Calculated properties

Crystal  Space group  System  experiment  Theory  Remark  Result
Ti3Ru4Zn  R-3m  -  -  PET-OMat-S (machine-learned potential)  -  elastic stiffness coefficient c44 77.87 GPa; Hill-averaged Poisson ratio 0.323; longitudinal wave speed cL in a polycrystal 5.825 km/s; transverse acoustic velocity vT in polycrystalline form 2.980 km/s; elastic Debye temperature θD 408.9 K
Ag3TeS3F  R3m  -  -  SevenNet-l3i5 (machine-learned potential)  -  elastic stiffness coefficient c44 4.25 GPa; Hill-averaged Poisson ratio 0.412; longitudinal wave speed cL in a polycrystal 2.983 km/s; transverse acoustic velocity vT in polycrystalline form 1.155 km/s; elastic Debye temperature θD 134.4 K
NiCu4  I4/mmm  -  -  PET-OMat-S (machine-learned potential)  -  elastic stiffness coefficient c44 90.95 GPa; Hill-averaged Poisson ratio 0.336; longitudinal wave speed cL in a polycrystal 5.068 km/s; transverse acoustic velocity vT in polycrystalline form 2.521 km/s; elastic Debye temperature θD 372.8 K
FeMn4  I4/m  -  -  MEAM (force field)  doubtful: it relaxed to a cell whose proportions differ from the given one's by over 8%  elastic stiffness coefficient c44 87.03 GPa; Hill-averaged Poisson ratio 0.333; longitudinal wave speed cL in a polycrystal 5.346 km/s; transverse acoustic velocity vT in polycrystalline form 2.675 km/s; elastic Debye temperature θD 387.1 K
MgIn2S3  P-3m1  on the lattice of MgY2S3  -  PET-OMat-S (machine-learned potential)  -  elastic stiffness coefficient c44 33.94 GPa; Hill-averaged Poisson ratio 0.313; longitudinal wave speed cL in a polycrystal 4.945 km/s; transverse acoustic velocity vT in polycrystalline form 2.581 km/s; elastic Debye temperature θD 315.6 K
RuTaLiSi  F-43m  -  -  r²SCAN  -  elastic stiffness coefficient c44 138.6 GPa; Hill-averaged Poisson ratio 0.287; longitudinal wave speed cL in a polycrystal 5.853 km/s; transverse acoustic velocity vT in polycrystalline form 3.198 km/s; elastic Debye temperature θD 444.5 K
Ga3InP3Sb  P3m1  -  -  GGA-PBEsol  -  elastic stiffness coefficient c44 30.70 GPa; Hill-averaged Poisson ratio 0.272; empirical Vickers hardness estimate 5.422 GPa; longitudinal wave speed cL in a polycrystal 4.905 km/s; transverse acoustic velocity vT in polycrystalline form 2.744 km/s; elastic Debye temperature θD 317.7 K
Cu15Pt  P-6m2  -  -  EAM (force field)  -  elastic stiffness coefficient c44 31.85 GPa; Hill-averaged Poisson ratio 0.328; longitudinal wave speed cL in a polycrystal 4.283 km/s; transverse acoustic velocity vT in polycrystalline form 2.167 km/s; elastic Debye temperature θD 316.9 K
IrZrSb  P-62m  -  IrZrSb (F-43m): longitudinal speed of sound 4.479 km/s (polycrystal, 97% dense, 295 K, ultrasonic measurement), transverse speed of sound 2.486 km/s (polycrystal, 97% dense, 295 K, ultrasonic measurement), Debye temperature 297 K (polycrystal, 97% dense, from elastic constants, from ultrasonic sound speeds)  PET-MAD-S 1.6 (machine-learned potential)  -  elastic stiffness coefficient c44 60.11 GPa; Hill-averaged Poisson ratio 0.374; longitudinal wave speed cL in a polycrystal 4.418 km/s; transverse acoustic velocity vT in polycrystalline form 1.984 km/s; elastic Debye temperature θD 248.0 K
In2Au4La  I4/mmm  -  -  PET-MAD-S 1.6 (machine-learned potential)  -  elastic stiffness coefficient c44 13.26 GPa; Hill-averaged Poisson ratio 0.393; longitudinal wave speed cL in a polycrystal 3.010 km/s; transverse acoustic velocity vT in polycrystalline form 1.263 km/s; elastic Debye temperature θD 153.8 K
SnGeTe2  P4/mmm  -  -  DFT-LDA  -  elastic stiffness coefficient c44 23.67 GPa; Hill-averaged Poisson ratio 0.207; longitudinal wave speed cL in a polycrystal 3.984 km/s; transverse acoustic velocity vT in polycrystalline form 2.422 km/s; elastic Debye temperature θD 262.2 K
ZnNi4O8  R-3m  -  -  CHGNet 0.3.0 (machine-learned potential)  -  elastic stiffness coefficient c44 18.30 GPa; Hill-averaged Poisson ratio 0.306; longitudinal wave speed cL in a polycrystal 4.721 km/s; transverse acoustic velocity vT in polycrystalline form 2.494 km/s; elastic Debye temperature θD 376.1 K
Sn5CoU  P4/mmm  -  -  PET-OMat-S (machine-learned potential)  -  elastic stiffness coefficient c44 16.86 GPa; Hill-averaged Poisson ratio 0.346; longitudinal wave speed cL in a polycrystal 3.249 km/s; transverse acoustic velocity vT in polycrystalline form 1.577 km/s; elastic Debye temperature θD 185.8 K
AuPd2Fe  R-3m  -  -  PET-OMat-S (machine-learned potential)  -  elastic stiffness coefficient c44 41.29 GPa; Hill-averaged Poisson ratio 0.365; longitudinal wave speed cL in a polycrystal 4.066 km/s; transverse acoustic velocity vT in polycrystalline form 1.876 km/s; elastic Debye temperature θD 253.3 K
V7Pt  I4/mmm  -  -  MACE-MPA-0 (machine-learned potential)  -  elastic stiffness coefficient c44 58.25 GPa; Hill-averaged Poisson ratio 0.366; longitudinal wave speed cL in a polycrystal 5.917 km/s; transverse acoustic velocity vT in polycrystalline form 2.721 km/s; elastic Debye temperature θD 382.8 K
AuPdSb2  P-3m1  -  -  MACE-MPA-0 (machine-learned potential)  -  elastic stiffness coefficient c44 20.65 GPa; Hill-averaged Poisson ratio 0.390; longitudinal wave speed cL in a polycrystal 3.358 km/s; transverse acoustic velocity vT in polycrystalline form 1.427 km/s; elastic Debye temperature θD 169.4 K